Calculated properties

r²SCAN+rVV10 predicts that Al$_2$Lu$_3$ in P4/mbm has an atomic volume of 23.8 Å³/atom.

r²SCAN gives As$_2$Fe$_2$Na in I4/mmm an atomic volume of 19.5 Å³/atom.

r²SCAN+rVV10 gives K$_2$Sb$_2$Tl in Pnma an atomic volume of 37.6 Å³/atom.

r²SCAN gives B$_2$GaO$_6$Tl in P312 an atomic volume of 10.1 Å³/atom.

r²SCAN+rVV10 gives BrCdNO$_3$ in Pc an atomic volume of 16.7 Å³/atom.

r²SCAN predicts that calcium pyroniobate in Cc has an atomic volume of 13.0 Å³/atom. Experiment gives Ca2Nb2O7 (Pna21) a volume of 12.72 Å³/atom (diffraction).

r²SCAN+rVV10 predicts that BaPdTe$_2$ in Cmcm has an atomic volume of 33.5 Å³/atom.

r²SCAN gives ordered Ba$_{0.75}$Ca$_{0.25}$TiO$_3$ in I4mm an atomic volume of 12.8 Å³/atom.